Calculated properties

r2SCAN+D3(BJ) run on SbS in P3̄m1, (0001)-plane biaxial strain: +1% finished: cell volume per atom = 25.7 Å^3/atom
r2SCAN+D3(BJ) run on delta-gallium selenide, shear strain of +1.5% between the [11̄00] and [112̄0] directions finished: hole conductivity effective mass (directional harmonic mean) = 0.309 m0, elastic strain energy = 0.688 meV atom⁻¹, τ = 0.588 GPa [measured: GaSe (P63mc): hole mass = 1.33 m_e (film, 2 layers, in the basal plane, room-temperature ARPES)]
DFT (LDA) run on Bi₂RuFeO₆ (bismuth ruthenium iron oxide) in P4/mmm, under 20 GPa pressure finished: DOS within ~0.2 eV of EF = 0.631 states/eV per atom, degree of spin polarisation around EF = -31.00 %, max. atomic spin moment ms = 2.780 μ_B
DFT-r2SCAN run on ordered In₀.₅Ga₀.₅P₀.₂₅As₀.₇₅ in F4̄3m finished: formation energy per atom = -0.39 eV/atom
DFT-PBEsol run on SbScO₃ in R3m finished: hole conductivity effective mass (directional harmonic mean) = 1.667 m0
N12 run on Ag2ZnSnSe3Te in Cm finished: Hill shear modulus = 15.98 GPa, E_Hill = 43.10 GPa, Hill-averaged Poisson ratio = 0.348, vL (polycrystal) = 3.441 km/s, vt (polycrystal) = 1.661 km/s, θD from the mean sound velocity = 184.4 K
DFT (LDA) run on intermetallic TiFe₂In in P4/mmm finished: orbital moment m_orb of the most strongly magnetic element = 0.026 μ_B
DFT-PBEsol run on FeCo2Pt5 in Cm finished: formation energy per atom = -0.10 eV/atom
RPA@PBEsol run on intermetallic MnCr₄Al in F4̄3m (remark: doubtful: it includes the strain energy of another functional's geometry) finished: formation energy per atom = 0.13 eV/atom
DFT (LDA) run on C3I3Sb3 in R-3c, at 3 GPa finished: hole conductivity effective mass (directional harmonic mean) = 0.653 m0
DFT-PBEsol run on intermetallic NbPt in P4/nmm finished: lowest optical-branch frequency at the BZ center (negative for an imaginary mode) = 110.4 cm-1
HSE06@PBE run on Ag₃AsSe₃ in R3c, (0001)-plane biaxial strain: -0.75% finished: computed minimum vertical band gap = 1.885 eV
rVV10 run on C₇H₅Br₂NO₂ in P1̄ finished: hole conductivity effective mass (directional harmonic mean) = 2.880 m0
DFT-r2SCAN run on Ruddlesden-Popper Sr₂MoO₄ finished: formation energy per atom = -2.76 eV/atom
mBEEF run on intermetallic MnCo₂Al in Pm3̄m (remark: doubtful: it includes the strain energy of another functional's geometry) finished: formation energy per atom = -0.41 eV/atom [measured: MnCo2Al (alloy, Pm-3m): formation enthalpy = -110.4 kJ/mol (298 K, high-temperature direct synthesis calorimetry)]
HISS run on PtCoO₂ (platinum cobalt oxide) in R3̄m, shear strain of +3.38% between the [11̄00] and [0001] directions finished: computed band gap Eg = 0.00 eV [measured: unstrained PtCoO2 (delafossite 3R, R-3m): band gap = 0 eV (metallic, no gap)]
MACE-MPA-0 (machine-learned potential) run on intermetallic Fe₂Pd₈Co in C2/m finished: formation energy per atom = -0.05 eV/atom
WC run on ordered Mg₀.₂Hg₀.₂Zn₀.₆S in Imm2, constrained to the MgHgZn₃Se₅ lattice finished: computed band gap Eg = 1.12 eV
DFT-r2SCAN run on BaRhO₆Cl in P312 finished: bulk modulus K = 104 GPa
DFT-r2SCAN run on intermetallic HfCrPd₆ in P4/mmm finished: net magnetic moment μ = 0.42 μ_B/atom
rev-vdW-DF2 run on ReSSe in R3m finished: DOS within ~0.2 eV of EF = 0.754 states/eV per atom, average Fermi velocity = 3.227 10⁵ m/s
DFT (LDA) run on TaWMo₂S₈ (tantalum tungsten molybdenum sulfide) in Cm, (100)-plane biaxial strain: -2.4% finished: DOS within ~0.4 eV of EF = 0.290 states/eV per atom
OFR2 run on Hf₅C₄O in Immm finished: formation energy per atom = -1.50 eV/atom
GW (G0W0@r2SCAN) run on MgCd₂Zn₃Te₆ (magnesium cadmium zinc telluride) in P3m1 finished: computed band gap Eg = 2.06 eV
PET-OMat-S (machine-learned potential) run on intermetallic RuIrCuZn in F4̄3m finished: formation energy per atom = 0.16 eV/atom
DFT-r2SCAN run on sodium hydrogen selenide (NaHSe) in P2₁/m, shear strain of +0.75% between the [001] and [010] directions (remark: doubtful) finished: hole conductivity effective mass (directional harmonic mean) = 0.712 m0
TM run on C₁₀H₆Te₂ in P1̄ finished: computed minimum vertical band gap = 2.231 eV
PET-OMat-S (machine-learned potential) run on intermetallic NiAg₄Al₅ in P3m1, (0001)-plane biaxial strain: -2% finished: elastic strain energy = 5.755 meV atom⁻¹, average in-plane normal stress (+ tensile, − compressive) = -2.991 GPa
PET-OMat-S (machine-learned potential) run on YCu2Al3 in P6/mmm finished: lowest optical-branch frequency at the BZ center (negative for an imaginary mode) = 124.0 cm-1
optPBE-vdW run on intermetallic Ba₅In in P4/mmm finished: DOS within ~0.2 eV of EF = 1.542 states/eV per atom
CHGNet 0.3.0 (machine-learned potential) run on keatite (silica), +0.75% [001] uniaxial strain finished: cell volume per atom = 14.7 Å^3/atom [measured: unstrained SiO2 (P43212): volume = 13.22 Å³/atom (293 K, diffraction)]
DFT-r2SCAN run on intermetallic SnAu in Pm3̄m finished: DOS within ~0.2 eV of EF = 0.411 states/eV per atom, average Fermi velocity = 12.93 10⁵ m/s, relative total energy (P63/mmc phase taken as zero) = 213.2 meV atom⁻¹